Simulation summary

According to r²SCAN, Hf3 O4 S2 Te2 Zr1 in P1, no. 1 (remark: doubtful: it includes the strain energy of another functional's geometry) has a formation enthalpy of -2.47 eV per atom. According to PBE, a (110)-oriented Co2 Mn1 Pd1 surface in P4mm, no. 99 (3.9 Å film) has a surface energy of 1.86 J/m². At the rev-vdW-DF2 level, a 2D sheet of Ge2 S5 Sb1 Sc1 in P3m1, no. 156 (1 layer) shows a nearest-neighbor distance averaged over all atoms of 2.639 Å, a z_max − z_min of the atomic positions of 12.48 Å and a lattice parameter a of 3.814 Å. According to WC, a (001)-oriented B1 germanium carbide surface (19.5 Å film) has an electronic density of states near the Fermi level (within about 0.2 eV) of 0.389 states/eV per atom. At the SevenNet-l3i5 (machine-learned potential) level, Cu1 Hf2 in C2/m, no. 12 (remark: doubtful: it relaxed to a cell whose proportions differ from the given one's by over 8%) shows a formation enthalpy of -0.12 eV per atom. Experiment gives Ta2O5 (phase not stated) an electron affinity of 3.3 eV. At the HSE06@PBE level, a (010)-oriented tantalum pentoxide surface in Cmmm, no. 65 (13.1 Å film) shows a conduction band minimum below the vacuum level of 3.98 eV. According to PBE+D3(BJ), a 2D sheet of In1 Sb1 Se1 Te2 in R3m, no. 160 (2 layers) has a cleaving energy of 0.47 J/m². According to revPBE+D3(BJ), Al2 As6 Ga3 In1 in Pm, no. 6 has a theoretical electronic band gap of 0.62 eV. According to r²SCAN+rVV10, GeSb2Se2Te2 in Cm (remark: doubtful: the gap is so narrow that the bands may be inverted) has an electron band mass of 0.28 m₀. According to PBE, the neutral indium vacancy (VIn) (next to 3 As and 1 P) in As2 Ga1 In4 P3 in Cm, no. 8 (30-atom cell, from the pure elements) (remark: doubtful) has a defect formation enthalpy ΔH_f of 3.29 eV. According to PBEsol, a (11-20)-oriented Ga2 N1 P1 surface in P3m1, no. 156 (3.5 Å film) has an ionization energy of 5.50 eV. According to PBEsol, Fe2 In1 Sb1 in P-6m2, no. 187 has a formation enthalpy of 0.03 eV per atom. At the PBE level, phosphorus on the arsenic site (PAs) (site 3 of 5) in Al3 As5 Ga3 Sb1 in P3m1, no. 156 (1 in 15) shows a lattice parameter a of 4.096 Å, a lattice constant c of 20.28 Å, a mean dopant-site bond length (CN = 4) of 2.427 Å and a lattice volume change on a per-atom basis of -0.708 %. At the PBEsol level, a (11-20)-oriented C2 Nb1 Si1 surface in R3m, no. 160 (9.6 Å film) shows a work function φ of 4.00 eV. In experiments on CdAl2O4 (Fd-3m), the formation enthalpy is -1917 kJ/mol (298 K, Kubaschewski's thermochemical tables). According to MACE-MPA-0+D3(BJ) (machine-learned potential), spinel cadmium aluminate has a formation enthalpy of -2.64 eV per atom. According to PBE, a (100)-oriented O2 S1 Te1 Zr2 surface in P21, no. 4 (11.6 Å film) has a theoretical E_g^dir of 1.277 eV.